Computed values

With PBE, we obtain for C54 TiGe2 [Fddd] an electronic density of states near the Fermi level (within about 0.2 eV) of 0.356 states/eV per atom. Measurements on unstrained NiCu2Zn (P4/mmm) find a volume of 12.01 Å³/atom (diffraction). With PBEsol, we obtain for NiCu2Zn [P4/mmm, no. 123] (+2% equibiaxial strain in (001)) a V/N of 11.6 A^3/atom. Calculations on HfZrGe2O8 [I-4, no. 82] with PBEsol (remark: doubtful) yield a directionally averaged hole effective mass (harmonic mean) of 1.388 mₑ. With r2SCAN, we obtain for In5Al3N8 [C2/m, no. 12] (-0.5% equibiaxial strain in (010)) an effective mass of electrons of 0.18 mₑ. With PBE+D3(BJ), we obtain for bismuth tellurochloride [P63mc, no. 186] (+0.8% equibiaxial strain in (0001)) (remark: doubtful) a static dielectric constant of 24.6. Calculations on TiTaRu2 [P4/mmm, no. 123] (8 GPa) with PBEsol yield a V/N of 14.3 A^3/atom. Calculations on InAlAsSb [Pmm2, no. 25] (+1% equibiaxial strain in (001)) with PBE yield a longest Al–X distance (X = first-shell neighbor) of 2.682 angstrom and a strain component in the direction normal to (001) of -1.015 %. Experimentally, H2MnO2 (P-3m1) has an ordered moment of 4.95 μB (for Mn, at a low temperature). Calculations on H2MnO2 [C2/m] with LDA yield a largest on-site spin moment of 4.792 Bohr magnetons.